Computed values

Mn-Ir-Sn compound MnIrSn (#216) | r²SCAN+D3 | a: 6.111 Å; vs experiment: a = 6.182 Å (diffraction)
Ba3ClO10P3 (#29) | r²SCAN | a: 14.310 Å | b-axis length: 5.626 Å | cell length c: 14.233 Å; vs experiment: a = 14.277, b = 5.597, c = 14.159 Å (293 K, diffraction, on the paper's own axes)
Heusler Co2MnSn | OFR2 | a: 5.912 Å; vs experiment: a = 5.984 Å (L2_1 Heusler)
Ba4NaO12Sb3 (#229) | r²SCAN+D4 | a: 8.278 Å; vs experiment: a = 8.221 Å (cubic)
cesium silver fluoride Cs2AgF4 (#64) | rVV10 | a: 14.450 Å | b-axis length: 6.404 Å | cell length c: 6.403 Å
marcasite-type RuSb2 (Pnnm) | optB88-vdW | a: 6.019 Å | b-axis length: 6.764 Å | cell length c: 3.243 Å; vs experiment: a = 5.951, b = 6.674, c = 3.179 Å (diffraction, on the paper's own axes)
cubic perovskite CoF3K | PBE | a: 4.115 Å; vs experiment: a = 4.069 Å (perovskite, 298 K, cubic or pseudocubic cell)
akimotoite (MgO3Si) | BLYP | a: 4.809 Å | cell length c: 13.806 Å; vs experiment: a = 4.722, c = 13.56 Å (ilmenite, hexagonal setting, powder X-ray diffraction)
CeNaP2Se6 (#14) | BEEF-vdW | a: 12.502 Å | b-axis length: 7.814 Å | cell length c: 11.897 Å | unit cell parameter beta: 112.46 degrees
cesium cadmium tin selenide Cs2CdSn3Se8 (#19) | vdW-DF-cx | a: 7.911 Å | b-axis length: 12.533 Å | cell length c: 18.457 Å; vs experiment: a = 7.934, b = 12.734, c = 18.539 Å (293 K, diffraction, on the paper's own axes)
MgCu2-type Fe2Y | r²SCANh | a: 7.479 Å; vs experiment: a = 7.36 Å
D88 Si3Zr5 | HSE06 | a: 7.947 Å | cell length c: 5.589 Å; vs experiment: a = 7.88 Å (Mn5Si3 type, carbon-stabilised)
InLa4S9Sb (#92) | r²SCAN+D4 | a: 10.304 Å | cell length c: 28.327 Å; vs experiment: a = 10.273, c = 28.312 Å (293 K, diffraction)